First-principles data

Calculations on ZnTe (P6$_{4}$22, No. 181) ((11-20) plane strained biaxially by -1.2%) with PET-MAD-S 1.6 (machine-learned potential) yield a volume of 25.6 Å³/atom. Measurements on unstrained ZnTe (F-43m) find a volume of 28.08 Å³/atom (diffraction).
With r²SCAN, we obtain for face-centered cubic Ir (sheared by +4.5% between the [110] and [001] axes) a density of states within about 0.2 eV of the Fermi level of 0.908 states/eV per atom, a mean Fermi velocity of 7.882 10⁵ m/s, an energy relative to the unstrained cell of 25.09 meV/atom and a shear stress of 12.54 GPa.
Calculations on YSc$_{2}$Pd$_{3}$ (P4/mmm, No. 123) ((001) plane strained biaxially by -1.6%) with WC yield a calculated band gap of 0.00 eV.
Calculations on Ta$_{3}$CdN (Cmcm, No. 63) with SOGGA11 yield a density of states within about 0.2 eV of the Fermi level of 0.363 states/eV per atom.
With PBEsol, we obtain for AlB2-type MnB$_{2}$ (remark: not the ground state) a bulk modulus of 285 GPa. In the lab, it shows a bulk modulus of 169.9 GPa (powder, X-ray diffraction in a diamond anvil cell).
With PBEsol, we obtain for HgN2 (C2/m) a calculated smallest direct gap of 1.115 eV.
With r²SCAN, we obtain for Mg5Hg2Se7 (R3m) a formation energy of -1.11 eV/atom.
Calculations on SnMg$_{2}$F$_{6}$ (P-62m, No. 189) (-0.5% [0001] uniaxial strain) with PBE0@PBE yield a calculated band gap of 5.84 eV.